We ran r2SCAN+rVV10 on orthorhombic C3 Ge1 Nb3 Sn1 (Pmm2, no. 25) (ε<sub>biax</sub> = +1% in the (001) plane) and found that its a-axis lattice constant is 3.504 Å, its b-axis length is 3.519 Å, its lattice parameter c is 10.97 Å, its density is 6.213 g/cm3, its mean distance to the closest neighbouring atom is 2.152 Å and its shortest C–X distance (X in the first shell) is 2.032 Å. We ran HSE06 hybrid DFT on HfAu4 (I4/m) and found that its cell volume per atom is 17.8 Å³/atom. Experiment gives ZnSe (cubic, F-43m) a density of 5.26 g/cm³. We ran r2SCAN meta-GGA on rhombohedral zinc(II) selenide (R3m, no. 160) and found that its a-axis lattice constant is 4.001 Å, its lattice parameter c is 49.24 Å, its density is 5.268 g/cm3 and its mean distance to the closest neighbouring atom is 2.453 Å. We ran r2SCAN meta-GGA on rhombohedral Bi1 Rb1 S1 Te1 (R3m, no. 160) (remark: doubtful) and found that its harmonic average of the effective mass of holes over crystal directions is 0.924 mₑ. As measured, SnO2 (P42/mnm) has a volume of 11.92 Å³/atom (diffraction). We ran r2SCAN meta-GGA on trigonal stannic oxide (P3<sub>2</sub>21, no. 154) and found that its cell volume per atom is 16.7 Å³/atom. When ZrFe4Au (F-43m) is calculated with HISS, the electronic DOS in a window of about ±0.2 eV centered on the Fermi energy is 0.402 states/eV per atom, the spin polarisation of the electronic states near the Fermi level is 19.05 % and the largest atomic spin magnetic moment is 3.110 μ_B. When CdGeAsSb (Cc) is calculated with DFT-LDA, the computed band gap is 0.00 eV. We ran SevenNet-l3i5 (machine-learned potential) on AgTl2TaO4 (Cm) and found that its cell volume per atom is 20.1 Å³/atom. When trigonal Al2 As1 Ga2 N3 (P3m1, no. 156) (under 5 GPa) is calculated with HSE06 hybrid DFT, the cell volume per atom is 12.8 Å³/atom. We ran r2SCAN meta-GGA on orthorhombic Cd4 S1 Se4 Zn1 (Imm2, no. 44) (+3% shear deformation between [100] and [010]) and found that its E(ε) − E(0) is 0.784 meV/atom and its shear component of the stress tensor is 0.313 GPa. When tetragonal Al2 Mg1 Se4 (P-42m, no. 111) is calculated with r2SCAN-L, the formation energy per atom is -1.09 eV/atom. In the lab, unstrained ZnV2O6 (C2/m) shows a smallest direct gap of 2.6 eV (powder, diffuse reflectance). When monoclinic zinc metavanadate (C2, no. 5) (ε<sub>biax</sub> = -0.75% in the (100) plane) is calculated with HSE06 hybrid DFT, the computed lowest direct bandgap is 4.163 eV. We ran DFT (PBEsol) on hexagonal Al1 Ti1 W1 (P6<sub>3</sub>/mmc, no. 194) and found that its compression modulus is 185 GPa. When rhombohedral Pb5 Pt6 Sn1 (R32, no. 155) (ε<sub>biax</sub> = -2.25% in the (0001) plane) is calculated with PET-MAD-S 1.6 (machine-learned potential), the cell volume per atom is 21.5 Å³/atom. When orthorhombic Ag2 Pd1 Pt1 (F222, no. 22) is calculated with PBEsol+DMFT, the largest paramagnetic-state d-shell local moment at long times is 0.037 μ_B, the largest instantaneous d-shell magnetic moment is 0.660 μ_B and the quasiparticle mass renormalisation is 1.025. When rhombohedral Ca1 O6 Pb1 Sr1 Zr1 (R3, no. 146) (+1.6% [1-100] uniaxial strain, lateral dimensions fixed) is calculated with DFT (PBEsol) (remark: without LO-TO splitting), the top zone-centre optical mode is 675 cm-1.